GeSi2 (space group I-4m2, No. 119); HSE03; theoretical band gap 0.95 eV
AgAu3 (space group P-3m1, No. 164); AM05; theoretical band gap 0.00 eV
beta-NaN3, +3% uniaxial strain along [0001]; DFT (LDA); theoretical band gap 3.69 eV
rutile GeO2 (space group P42/mnm, No. 136); DFT-PBE; theoretical band gap 1.26 eV [lab value: band gap = 4.68 eV (rutile, 10 K, optical absorption)]
TiMo5Pt2 (space group P-4m2, No. 115); DFT-r2SCAN; theoretical band gap 0.00 eV
LiNbO2 (space group P63/mmc); PBE0@PBE; theoretical band gap 3.10 eV
CaBe2As2 (space group P-3m1); HSE06@PBE; theoretical band gap 1.34 eV
ordered Ga0.5Al0.5N (space group P3m1, No. 156); HSE06@PBE; theoretical band gap 4.21 eV